DFT results

formula & symmetry & case & theory & remark & result & observed \\
\hline
monoclinic CN₂Ta₆ & C2/m & +2.4% biaxial strain parallel to (001) & DFT-PBEsol & - & atomic volume 14 A^3/atom & - \\
rock-salt erbium antimonide & - & +1% biaxial strain parallel to (111) & DFT-PBE & - & atomic volume 31 A^3/atom & unstrained ErSb (Fm-3m): volume = 28.46 Å³/atom (diffraction) \\
3C-germanium carbide & - & - & HSE03 & - & computed lowest direct band-gap energy E_dir 4.343 eV & - \\
trigonal GaIn₃N₄ & P3m1 & +1% biaxial strain parallel to (0001) & DFT-PBEsol & - & unit-cell parameter a 3.482 Å; c 22.32 Å; mass per unit volume 6.661 g/cm^3; ⟨d_NN⟩ 2.081 Å; minimum first-shell distance around Ga 1.931 Å; d_max from Ga to its first coordination shell 2.082 Å & - \\
ScGaN2 & R3m & on the lattice of ScInN2 & DFT-PBE & without LO-TO splitting & top zone-centre optical mode 521 cm^-1 & - \\
InAl3O6 & R3 & - & DFT-PBEsol & doubtful: it includes the strain energy of another functional's geometry & E_form -2.7 eV per atom & - \\
tetragonal Cu₆NiPt & P4/mmm & +4.5% biaxial (001) strain at constant perpendicular cell length & PW91+SOC & - & N(E) within ~0.2 eV of E_F 0.547 states/eV per atom & - \\
rhombohedral ClHLi₂ & R3̄m & uniaxial [11̄00] strain of +3%, laterally clamped & PBE0@PBE & - & computed lowest direct band-gap energy E_dir 5.641 eV & - \\
monoclinic AsAuO₇P₂ & C2 & - & PBEsol0 & - & computed band gap E_g 4.4 eV & - \\
rutile niobium dioxide & P4₂/mnm & at 6 GPa & PET-OMat-S (machine-learned potential) & - & atomic volume 12 A^3/atom & NbO2 (I41/a) at ambient pressure: volume = 11.59 Å³/atom (diffraction) \\
cubic RuSi₂ & Fm3̄m & - & DFT (r2SCAN) & - & N(E) within ~0.2 eV of E_F 0.701 states/eV per atom; mean Fermi speed 5.959 10⁵ m/s & - \\
rhombohedral PbSnTe₂ & R3̄m & - & MS2 & - & lowest q = 0 optical phonon frequency ν_opt (minus sign if imaginary) 37.81 cm^-1 & - \\
In2GaAs3 & I-4m2 & - & hybrid DFT (HSE06) & - & computed band gap E_g 0.3 eV & - \\
hexagonal GeHgNi₄ & P6̄m2 & - & DFT-PBE & doubtful: it includes the strain energy of another functional's geometry & E_form 0.1 eV per atom & - \\
orthorhombic BaO₆PbTi₂ & Amm2 & -0.75% biaxial strain parallel to (001) & DFT-PBEsol & - & elastic strain energy 1.711 meV atom⁻¹; mean biaxial stress (tension positive) -2.642 GPa & - \\
Cs2AuInI6 & P4/mmm & - & DFT (r2SCAN) & - & atomic volume 42 A^3/atom & - \\
rhombohedral BaMgSTe & R3m & - & SevenNet-l3i5+D3(BJ) (machine-learned potential) & - & E_form -1.5 eV per atom & - \\
tetragonal sodium lanthanum titanate & P4/mmm & - & DFT-PBE & - & lowest q = 0 optical phonon frequency ν_opt (minus sign if imaginary) -68.27 cm^-1 & - \\
Fe13Mn3 & P4/mmm & - & MACE-MPA-0 (machine-learned potential) & - & atomic volume 12 A^3/atom & - \\
cubic yttrium fluoride & Pm3̄m & - & PET-OMat-S (machine-learned potential) & - & bulk elastic modulus 72 GPa & - \\
trigonal CoFeMn & P3m1 & - & vdW-DF-cx & - & N(E) within ~0.2 eV of E_F 1.401 states/eV per atom; mean Fermi speed 2.871 10⁵ m/s; spin polarization around the Fermi energy -1.38 %; maximum atom-resolved spin moment 0.585 Bohr magnetons & - \\
LiLaP2O7 & I-4m2 & on the lattice of LiLaSb2O7 & PW91 & - & computed band gap E_g 0.0 eV & - \\
rhombohedral C₃Sn₂Zn₂ & R3m & constrained to the Cd₂Sn₂C₃ lattice & DFT-PBE & - & N(E) within ~0.2 eV of E_F 0.162 states/eV per atom & - \\
orthorhombic C₂VW & Pmm2 & - & DFT-PBEsol & - & E_form -0.2 eV per atom & - \\
oldhamite (calcium sulfide) & - & - & AM05 & - & static ε_r 12 & static permittivity = 9.3 \\
tetragonal CNRuTa & P4/mmm & - & DFT (LDA) & - & N(E) within ~0.2 eV of E_F 0.647 states/eV per atom; mean Fermi speed 4.096 10⁵ m/s & - \\
trigonal SSe₅Sn₃ & P3m1 & - & rev-vdW-DF2 & doubtful: it includes the strain energy of another functional's geometry & E_form -0.3 eV per atom & - \\
rhombohedral B₃In₂Sb₅ & R3m & - & DFT-PBEsol & - & E_form 0.4 eV per atom & - \\
rock-salt germanium selenide & - & - & revPBE & doubtful: so small a gap may close between the k-points & computed band gap E_g 0.0 eV & GeSe (orthorhombic, Pnma): band gap = 1.16 eV \\
L12 AuCu₃ & - & - & DFT (r2SCAN) & - & N(E) within ~0.2 eV of E_F 0.282 states/eV per atom; mean Fermi speed 9.080 10⁵ m/s & - \\
tetragonal O₉PbSr₂Ti₃ & P4/mmm & at 8 GPa & DFT-PBE & doubtful & direction-averaged hole mass m_h (harmonic mean) 1.429 m_0 & - \\
tetragonal zirconium monosulfide & P4/nmm & - & DFT (r2SCAN) & - & N(E) within ~0.2 eV of E_F 0.623 states/eV per atom; mean Fermi speed 5.069 10⁵ m/s & - \\